We ran GGA-PBEsol on MgCdTe2 (R3m) (-1% biaxial strain in the (0001) plane) and found that its volume is 33.4 Å³/atom.
Measurements on GaPO4 (C2221) at ambient pressure find a volume of 13.89 Å³/atom (diffraction). We ran GGA-PBEsol on gallium(III) phosphate (P3121) (at 15 GPa) and found that its volume is 10.1 Å³/atom.
When CuScNF (P3m1) is calculated with BLYP, the volume is 15.8 Å³/atom.
When Ni2AgCuAl2 (Amm2) (+3.6% biaxial strain in the (001) plane) is calculated with AM05, the volume is 15.7 Å³/atom.
We ran GGA-PBEsol on GeSi2O6 (C222) (-0.8% biaxial strain in the (001) plane) and found that its volume is 14.5 Å³/atom.
When Ta2S5 (P2/m) (at 3 GPa) is calculated with PET-MAD-S 1.6 (machine-learned potential), the volume is 23.4 Å³/atom.
Measurements on InGaO3 (P63/mmc) find a volume of 11.42 Å³/atom (diffraction). When InGaO3 (R3c) is calculated with GGA-PBEsol, the volume is 11.1 Å³/atom.
When InP (F-43m) at ambient pressure is measured, the volume is 25.27 Å³/atom (diffraction). When wurtzite indium monophosphide (at 0.5 GPa) is calculated with SevenNet-l3i5 (machine-learned potential), the volume is 26.2 Å³/atom.
We ran PBEsol+U on Ag6SiCrO8 (R3) (remark: doubtful: it relaxed to a cell whose proportions differ from the given one's by over 8%) and found that its volume is 13.7 Å³/atom.
When Sn3Al (P-6m2) is calculated with GGA-PBE, the volume is 25.3 Å³/atom.
When ScGa3 (Pm-3m) is measured, the volume is 17.17 Å³/atom (diffraction). We ran PET-OMat-S (machine-learned potential) on L12 ScGa3 (Pm-3m) and found that its volume is 17.5 Å³/atom.
When Cd2ZnSSe2 (Cm) is calculated with Stillinger-Weber (force field), the volume is 24.9 Å³/atom.
We ran GGA-PBE on TaVS5 (I4mm) (at 1.5 GPa) and found that its volume is 30.5 Å³/atom.
When Tl2In2IClBr2 (P4mm) is calculated with PET-OMAD-S (machine-learned potential), the volume is 30.4 Å³/atom.
When NdFe2Hg4 (Pmn21) is calculated with GGA-PBE, the volume is 21.6 Å³/atom.
Measurements on Na2SrSnS4 (R3c) find a volume of 24.32 Å³/atom (296 K, diffraction). We ran r²SCAN on Na2SrSnS4 (I-42m) and found that its volume is 25.4 Å³/atom.
When In2Ga2As3Sb (Cm) (-4.5% biaxial strain in the (001) plane) is calculated with GGA-PBEsol, the volume is 25.5 Å³/atom.
Experimentally, unstrained SnSe2 (P-3m1) has a volume of 25.64 Å³/atom (diffraction). When 1T-SnSe2 (P-3m1) (+1.5% biaxial strain in the (0001) plane) is calculated with PBE+D3(BJ), the volume is 25.9 Å³/atom.
In the lab, LaSb (Fm-3m) shows a volume of 34.35 Å³/atom (diffraction). When B1 lanthanum monoantimonide is calculated with GGA-PBE, the volume is 35.1 Å³/atom.
We ran rev-vdW-DF2 on GaB5N3P3 (P-6m2) (at 1.5 GPa) and found that its volume is 12.6 Å³/atom.
We ran rigid-ion Morse (force field) on GeSiO4 (P-421m) and found that its volume is 8.9 Å³/atom.
We ran GGA-PBE on BiMn2VO7 (Cm) (+1% biaxial strain in the (001) plane) and found that its volume is 12.7 Å³/atom.
We ran GFN1-xTB (tight binding) on In5P3As2 (Cm) (-1.2% uniaxial strain along [010]) and found that its volume is 27.0 Å³/atom.
We ran PET-OMat-S (machine-learned potential) on orthorhombic MgSiN2 (Pna21) (+3% biaxial strain in the (010) plane) and found that its volume is 11.3 Å³/atom.